DFT results

With HSE06 hybrid DFT, we obtain for tristrontium diarsenide (space group R-3c) a calculated minimum direct energy gap of 1.516 eV.

Calculations on Al4SiC4 (space group P63mc) (at 1.5 GPa) with HSE06 hybrid DFT yield a calculated band gap of 1.96 eV. Measurements on Al4SiC4 (hexagonal, P63mc) at ambient pressure find a band gap of 2.4 eV (single crystal, UV-Vis-NIR transmittance).

Calculations on V3Al (space group Pm-3n) with HISS yield an average DOS within approximately ±0.2 eV of the Fermi level of 1.120 states/eV per atom.

Calculations on AgCuMgSiSe4 (space group I-4) with DFT (PBEsol) yield a formation energy of -0.50 eV atom⁻¹.

Calculations on Ir5CuAl4 (space group P4/mmm) with HSE06 hybrid DFT (remark: doubtful: it includes the strain energy of another functional's geometry) yield a formation energy of -0.95 eV atom⁻¹.

With r2SCAN+D3(BJ), we obtain for C10H6Br2AgI4N2 (space group P-1) (pressurized to 3 GPa) an a-axis lattice constant of 6.453 Å, a b lattice parameter of 8.394 Å, a length of lattice vector c of 8.010 Å, a mass density of 3.977 g/cm³, an average nearest-neighbor distance ⟨d_NN⟩ of 1.471 Å and a shortest center-to-vertex distance in the Br coordination polyhedron of 2.642 Å.

Calculations on Al2BNP2 (space group Cm) with MS0 yield a directionally averaged hole effective mass (harmonic mean) of 0.421 m₀.

With HSE06 hybrid DFT, we obtain for InCuFe2S4 (space group I-42m) (on the lattice of InCuFe2Se4) a magnetic moment per atom of 0.00 μB/atom.

Calculations on Y2BiO2 (space group I4/mmm) with DFT (PBEsol) yield a formation energy of -2.77 eV atom⁻¹.

With TASK, we obtain for MAX-phase V2GaC (+2% isotropic strain within the (0001) plane) an average DOS within approximately ±0.2 eV of the Fermi level of 0.560 states/eV per atom.

Calculations on Ni2AgCu5 (space group C2/m) (+1% biaxial strain in the (010) plane) with DFT (PBEsol) yield an atomic volume of 11.9 Å³ per atom.

With rVV10, we obtain for C7H3F2As (space group P21/m) a calculated band gap of 1.98 eV.

Calculations on IrPt2PdSi4 (space group Pm) with BLYP yield an average DOS within approximately ±0.2 eV of the Fermi level of 0.237 states/eV per atom.

Calculations on Cu9NTe3 (space group Pm-3m) with DFT (PBEsol) yield a formation energy of 0.29 eV atom⁻¹.

Calculations on Zr3Si4C7 (space group R3m) with SevenNet-0 (machine-learned potential) yield an atomic volume of 12.9 Å³ per atom.

Calculations on carbon dioxide (space group P42/mnm) (pressurized to 4 GPa) with G0W0+BSE yield a lowest direct exciton binding energy of 4.497 eV and a refractive index n at 589 nm with electron-hole interaction of 1.534. Experiment gives CO2 (cubic) at ambient pressure a refractive index of 1.4 (at 589 nm, solid CO2).

With r2SCAN meta-GGA, we obtain for ThMn2Si2 (space group I4/mmm) (120° magnetic spiral) (remark: doubtful) an atomic volume of 16.7 Å³ per atom. When ThMn2Si2 (I4/mmm) is measured, the volume is 16.97 Å³/atom (diffraction).

Calculations on YAgCuPb (space group F-43m) with DFT (PBEsol) yield a lowest optical-branch frequency at the BZ center (negative for an imaginary mode) of 94.92 1/cm.

Calculations on Co2NiAl (space group Fm-3m) (+0.8% uniaxial strain along [111]) with BEEF-vdW yield an average DOS within approximately ±0.2 eV of the Fermi level of 0.805 states/eV per atom, a mean carrier speed at the Fermi energy of 2.609 10⁵ m/s, a spin polarisation in the vicinity of the Fermi level of -40.61 %, a maximum local spin moment of 1.134 μB, an E_strained − E_unstrained of 0.718 meV atom⁻¹ and a uniaxial stress σ (positive in tension) of 2.675 GPa.

With HSE06 hybrid DFT, we obtain for Ba2SrAlO (space group P4/mmm) (at the lattice parameters of Ba2SrInO) a calculated band gap of 0.00 eV.

With r2SCAN-L, we obtain for BaMgAuSi2 (space group I-4m2) an average DOS within approximately ±0.2 eV of the Fermi level of 0.289 states/eV per atom.

Calculations on SrPd3Ge (space group Imma) with HSE06 hybrid DFT yield a formation energy of -0.77 eV atom⁻¹.

With HSE03+SOC, we obtain for W6AgSe8 (space group R-3) a calculated band gap of 0.00 eV.

With LDA (VWN)+SOC, we obtain for Sc3Ir2Zn (space group P4/mmm) (at the lattice parameters of Sc3Co2Zn) an average DOS within approximately ±0.2 eV of the Fermi level of 0.388 states/eV per atom.